Computed values

| formula | space group | system | method | volume per atom [A^3/atom] | expt. |
|---|---|---|---|---|---|
| In₄NPAs₂ | R3m, No. 160 | uniaxial strain ε = +1% along [11̄00] | HISS | 23.9 | - |
| RhSn₂ | I4/mcm, No. 140 | - | BEEF-vdW | 20.6 | volume = 19.37 Å³/atom (diffraction) |
| Ca₅MgSe₆ | Cm, No. 8 | - | DFT-PBEsol | 32.9 | - |
| ZrTa₃Si₃GeTe₄ | Cm, No. 8 | - | rVV10 | 22.4 | - |